According to r2SCAN+rVV10, triclinic LiOH·2H2O in P1 has a cell volume per atom of 7.0 Å³/atom. Experiment gives Sb2S3 (Pnma) a volume of 24.41 Å³/atom (diffraction). According to r2SCAN+rVV10, Sb2S3 in P21/m has a cell volume per atom of 25.9 Å³/atom. Experimentally, NbBr4 (C2/m) has a volume of 28.93 Å³/atom (298 K, diffraction). According to r2SCAN+rVV10, monoclinic NbBr4 in C2/m has a cell volume per atom of 28.7 Å³/atom. According to GGA-PBE, Co3Cl in I4/mmm has a cell volume per atom of 16.2 Å³/atom.